Compound	Space group	measured	Functional	Volume per atom [Å3/atom]
Cs23O35Ti12	Cm	-	r2SCAN+U	23.8
sinoite (N2OSi2)	-	volume 11.81 Å³/atom (diffraction)	r2SCAN+rVV10	11.8
NiP2S4Ti5	Pmma	-	DFT-r2SCAN	15.8
P2Ru2Se	P21	-	r2SCAN+rVV10	15.2